Computed values

Within PBEsol, NaLiSe (Cmme) is found to have an electron effective mass of 0.27 m_e.
Hg3PI3 (Pm) (on the lattice of Hg3AsI3) was studied in mBJ, where its electron effective mass equals 0.17 m_e.
Within HISS, Pt5Pd (P4/mmm) is found to have a density of states within about 0.2 eV of the Fermi level of 0.945 states/eV per atom.
orthorhombic KNp2S6 (Immm, orthorhombic) was studied in SevenNet-l3i5 (machine-learned potential), where its shear modulus (Hill average) equals 14.64 GPa, its Young's modulus (Hill average) equals 35.45 GPa, its Poisson's ratio (Hill average) equals 0.210, its longitudinal speed of sound in a polycrystal equals 2.710 km/s, its transverse speed of sound in a polycrystal equals 1.641 km/s and its elastic Debye temperature equals 187.4 K.
orthorhombic Al2Se3 (Pna2_1, orthorhombic) (under uniaxial strain of -0.8% in the [100] direction) was studied in PBEsol, where its hole mass (harmonic mean over directions) equals 0.320 m_e, its energy relative to the unstrained cell equals 0.447 meV/atom and its uniaxial stress, positive in tension equals -0.777 GPa.
Within PET-OMat-S (machine-learned potential), tetragonal Mn6GaGe (P4/mmm, tetragonal) (+1% (100) biaxial strain) is found to have an energy relative to the unstrained cell of 0.827 meV/atom and a mean in-plane stress, positive in tension of 1.005 GPa.
tetragonal Ta2Nb5 (I4/mmm, tetragonal) (+2% (001) biaxial strain) was studied in OFR2, where its calculated band gap equals 0.00 eV.
trigonal GeWS2Se2 (P-3m1, trigonal) was studied in rev-vdW-DF2, where its volume equals 20.0 Å³/atom.
tetragonal Ba2MnMoO6 (I4/m, tetragonal) (lattice parameters set to Sr2MnMoO6 values) was studied in PBEsol (remark: doubtful), where its mean distance to the nearest neighbour equals 2.084 Å and its mean distance from the Ba site to its 12 nearest neighbours equals 2.737 Å.
Within PBEsol, tetragonal Sn8GeC7 (P-4, tetragonal) is found to have a volume of 20.0 Å³/atom.
Within LDA, tetragonal CrHfF6 (I4/mmm, tetragonal) (ferromagnetic order) is found to have a largest spin moment on one atom of 3.317 μB.
trigonal Hf3TaS5Te3 (P3m1, trigonal) was studied in r²SCAN+rVV10, where its density of states within about 0.4 eV of the Fermi level equals 0.327 states/eV per atom.
Within HSE06, Mg3GeO (Pm-3m) (remark: doubtful: it includes the strain energy of another functional's geometry) is found to have a formation energy of -1.12 eV/atom.
Sc4PSeS2 (P2/m) (-2% biaxial strain in the (100) plane) was studied in r²SCAN, where its lattice constant a equals 6.568 Å, its lattice constant b equals 3.667 Å, its lattice constant c equals 6.422 Å, its density equals 4.010 g/cm³, its mean distance to the nearest neighbour equals 2.599 Å and its shortest distance from Se to its first shell of neighbours equals 2.704 Å.
tetragonal VRu3 (I4/mmm, tetragonal) was studied in r²SCAN, where its density of states within about 0.2 eV of the Fermi level equals 1.056 states/eV per atom and its mean Fermi velocity equals 4.412 10⁵ m/s.
LuScCu2O2Se2 (P4mm) was studied in r²SCAN, where its electron effective mass equals 1.61 m_e.
Within r²SCAN, monoclinic RuZr5N5 (C2/m, monoclinic) (under uniaxial strain of +3% in the [100] direction) is found to have a volume of 12.9 Å³/atom.
cubic diamond (C) was studied in PBEsol, where its bulk modulus equals 451 GPa. Experimentally, it has a bulk modulus of 443 GPa (diamond).
CuPN2 (I-42d) (-2.4% uniaxial strain along [001]) was studied in mTASK, where its median energy of the optical transitions equals 9.565 eV.
HfGe (P63/mmc) was studied in TPSS, where its volume equals 20.4 Å³/atom.
monoclinic NbCr2Se5S (Cm, monoclinic) was studied in TM, where its magnetic moment equals 0.57 μB/atom.
Within r²SCAN+D3(BJ), CClN (I4mm) is found to have a density of 1.456 g/cm³, a mean distance to the nearest neighbour of 1.309 Å, a lattice constant c of 5.645 Å and a mean distance from the Cl site to its first shell of neighbours of 1.612 Å.
tetragonal Ni9AlSn2 (P4/mmm, tetragonal) (lattice parameters set to Pt9AlSn2 values) was studied in r²SCAN, where its magnetic moment equals 0.34 μB/atom.
rhombohedral TiRhCoGe (R3m, rhombohedral) was studied in PBEsol (remark: doubtful: the gap is so narrow that the bands may be inverted), where its hole mass (harmonic mean over directions) equals 0.455 m_e.
Within r²SCAN, tetragonal Ca7Bi3O2 (I4/mmm, tetragonal) is found to have a bulk modulus of 44 GPa.
Within GFN1-xTB (tight binding), Ru (Fm-3m) is found to have a volume of 14.0 Å³/atom. Experiment gives Ru (P63/mmc) a volume of 13.55 Å³/atom (diffraction).
rhombohedral CaAu4Bi2 (R-3m, rhombohedral) was studied in HSE06, where its density of states within about 0.2 eV of the Fermi level equals 0.273 states/eV per atom.
triclinic C4H6N4O3S2 (P-1, triclinic) was studied in HSE06+D3(BJ), where its volume equals 10.7 Å³/atom. As measured, it has a volume of 10.81 Å³/atom (100 K, diffraction).
monoclinic Al8N2AsP3Sb2 (C2, monoclinic) was studied in GW (G₀W₀@HSE06), where its calculated band gap equals 1.73 eV.
Within MACE-MPA-0 (machine-learned potential), tetragonal Hg2SiS4 (I-42m, tetragonal) (remark: without LO-TO splitting) is found to have a highest zone-center phonon of 494 cm-1.
tetragonal TiCo4Cu3 (I4/mmm, tetragonal) (pressurized to 9 GPa) was studied in r²SCAN (remark: doubtful), where its density equals 8.776 g/cm³, its mean distance to the nearest neighbour equals 2.468 Å and its mean distance from the Cu site to its 8 nearest neighbours equals 2.498 Å.
Within r²SCAN, P13C2 (R-3m) is found to have a density of 2.667 g/cm³, a mean distance to the nearest neighbour of 1.961 Å, a lattice constant a of 8.258 Å, a lattice constant c of 13.50 Å and a mean distance from the P site to its first shell of neighbours of 2.595 Å.